Computed values

rev-vdW-DF2 predicts that Ga2B4N3P3 (space group P3m1) (on the lattice of Al2B4N3P3) (remark: doubtful: a control may not isolate what it is meant to, or may not be quite as described) has a mean distance to the closest neighbouring atom of 1.844 angstrom and a mean first-shell distance at the Ga site of 1.807 angstrom.
revPBE predicts that the barium zirconium iron oxide Ba₂ZrFeO₆ (space group No. 225) (remark: doubtful: it includes the strain energy of another functional's geometry) has a heat of formation of -2.4 eV/atom.
PET-OMAD-S (machine-learned potential) gives Hg2TeS (space group P-4m2) (on the lattice of Cd2TeS) (remark: without LO-TO splitting) a highest Γ-point phonon frequency of 216 cm⁻¹.
DFT (r2SCAN) gives Ba₃Si₆N₂O₁₂ (space group No. 147) a volume of 14 Å³ per atom.
DFT (PBEsol) predicts that intermetallic Al₃GaBi₄ (space group No. 215) (biaxial ε_∥ = -1%, (001) plane) has a crystal density of 6.471 g/cc, a mean distance to the closest neighbouring atom of 2.738 angstrom, a distance from aluminum to the closest atom in its first coordination shell of 2.740 angstrom, a longest center-to-vertex distance in the Al coordination polyhedron of 2.741 angstrom and an ε_⊥ (normal to the (001) plane) of 1.117 %.
SCAN predicts that CrI2 (space group P21) (+4.5% biaxial strain in the (010) plane, other dimensions held) has a maximum spin magnetic moment on a single atom of 3.824 Bohr magnetons. Experiment gives unstrained CrI2 (Cmc21) an ordered moment of 2.95 μB (for Cr, 8 K, time-of-flight neutron powder diffraction).
DFT (PBEsol) gives Cd₄Pb₂SeS₅ (space group No. 156) a heat of formation of -0.5 eV/atom.
non-SCC DFTB+LJ (tight binding) gives h-BN (space group P63/mmc) (at 2 GPa) a theoretical lowest direct bandgap of 3.228 eV. In experiments on BN (hexagonal (layered), P63/mmc), the smallest direct gap is 6.42 eV (film, 300 K, photocurrent excitation spectroscopy).
DFT (PBE) gives the zirconium tantalum silicide ZrTaSi₂ (space group No. 25) a density of states N(E) averaged over approximately E_F ± 0.2 eV of 0.535 states/eV per atom.
DFT-LDA predicts that intermetallic AlInMnNi (space group No. 123) (biaxial ε_∥ = +3%, (001) plane) has a volume of 14 Å³ per atom.
BLYP predicts that the lutetium gallium aluminum nitride LuGaAlN₃ (space group No. 44) (remark: doubtful: it includes the strain energy of another functional's geometry) has a heat of formation of -0.9 eV/atom.
SevenNet-l3i5 (machine-learned potential) predicts that V₂W₃C₂N₃ (space group No. 6) (remark: without LO-TO splitting) has a highest Γ-point phonon frequency of 716 cm⁻¹.
PW91 predicts that BiNb₂Ge₂Sb (space group No. 99) (biaxial ε_∥ = +1.6%, (100) plane) has a theoretical bandgap of 0.0 eV.
DFT-LDA gives cubic lead(II) titanate a bulk modulus K of 205 GPa. In the lab, PbTiO3 (P4mm) shows a bulk modulus of 81.56 GPa.
DFT-LDA gives Ta2WMo2 (space group C2/m) (+0.5% biaxial strain in the (001) plane) a theoretical bandgap of 0.0 eV.
PET-OMat-S (machine-learned potential) gives Hg₄Zn₄S₇Se (space group No. 156) ([0001] axis strained uniaxially by -3%) an E_strain of 5.738 meV per atom and a σ (uniaxial, tension positive) of -2.518 GPa.